r2SCAN predicts that BiSbTe4 in P3m1 has a formation energy of -0.15 eV atom⁻¹. HSE06 gives B21O24N5 in C2 a formation energy of -2.22 eV atom⁻¹. PBEsol gives ScNb2MoC3H in R3m a formation energy of -0.51 eV atom⁻¹. LDA predicts that ZrTiS3 in R-3 has a formation energy of -1.62 eV atom⁻¹. r²SCAN+rVV10 gives Ba6PdTe3 in P-3m1 a formation energy of -1.34 eV atom⁻¹. r²SCAN+rVV10 predicts that TeO2 in P212121 has a formation energy of -1.12 eV atom⁻¹. Measurements on TeO2 (P41212) find a formation enthalpy of -77.3 kcal/mol (298 K). r2SCAN predicts that ordered KTa0.5Nb0.5O2 in P-6m2 has a formation energy of -2.32 eV atom⁻¹. HSE06+D3 predicts that As2S3 in Pnma has a formation energy of -0.12 eV atom⁻¹. As measured, As2S3 (α, orpiment, P21/c) has a formation enthalpy of -0.178 eV/atom (298.15 K). r2SCAN gives Sr2AgInP2H2 in P-4m2 a formation energy of -0.65 eV atom⁻¹. PBE0 predicts that CaSi4(CN2)3N4 in P2 has a formation energy of -0.70 eV atom⁻¹. r²SCAN+rVV10 predicts that CuNOF4 in P-1 has a formation energy of -1.18 eV atom⁻¹. r2SCAN predicts that 1T-zirconium ditelluride has a formation energy of -1.07 eV atom⁻¹. Experiment gives ZrTe2 (P-3m1) a formation enthalpy of -294.1 kJ/mol (powder, 298.15 K, fluorine combustion calorimetry). r2SCAN predicts that Ca4TlPb3 in P4/mmm has a formation energy of -0.61 eV atom⁻¹. r2SCAN gives Sc4MgB4ON2 in P-3m1 a formation energy of -1.58 eV atom⁻¹. r²SCAN+rVV10 predicts that ordered Sn0.5Ge0.5Te0.5Se0.5 in Pmn21 has a formation energy of -0.24 eV atom⁻¹. r²SCAN+U predicts that BaCr2VO6 in C2/m has a formation energy of -2.61 eV atom⁻¹. r²SCAN+U gives Ba2YFeO6 in Fm-3m a formation energy of -2.71 eV atom⁻¹. r²SCAN+U gives ordered NiTa0.25Nb0.75SbO6 in P2 a formation energy of -2.13 eV atom⁻¹. r²SCAN+U gives Ba2Mn2TiSi2O9(PO4) in P-1 a formation energy of -2.97 eV atom⁻¹. r2SCAN predicts that VRe2B in Cmcm has a formation energy of -0.41 eV atom⁻¹. r²SCAN+rVV10 gives In4Bi3 in I-43d a formation energy of 0.02 eV atom⁻¹. r2SCAN gives alumina in Cm a formation energy of -3.27 eV atom⁻¹. In experiments on Al2O3 (α, R-3c), the formation enthalpy is -1675.7 kJ/mol. r2SCAN gives Sr3FeVReO9 in P4mm a formation energy of -2.60 eV atom⁻¹. r2SCAN gives Ba2Al6SnTe12 in C2 a formation energy of -0.87 eV atom⁻¹. r2SCAN predicts that TiPt6Sn in Fm-3m has a formation energy of -0.62 eV atom⁻¹. r²SCAN+rVV10 gives Ca2PbS3 in P-3m1 a formation energy of -1.86 eV atom⁻¹. rev-vdW-DF2 gives CsSrLa3Te10 in I4mm (no spin) a formation energy of -1.23 eV atom⁻¹. r2SCAN predicts that AgCd3 in P63/mmc has a formation energy of -0.05 eV atom⁻¹. r2SCAN gives Zn(OH)2·H2O in P1 a formation energy of -1.16 eV atom⁻¹. r2SCAN predicts that Rb4CaO3 in Cc has a formation energy of -1.54 eV atom⁻¹. r²SCAN+rVV10 predicts that NaYCd2Te2Se2 in P-3m1 has a formation energy of -1.18 eV atom⁻¹. HSE06+D3 predicts that AgGe2P3 in Cmc21 has a formation energy of 0.11 eV atom⁻¹.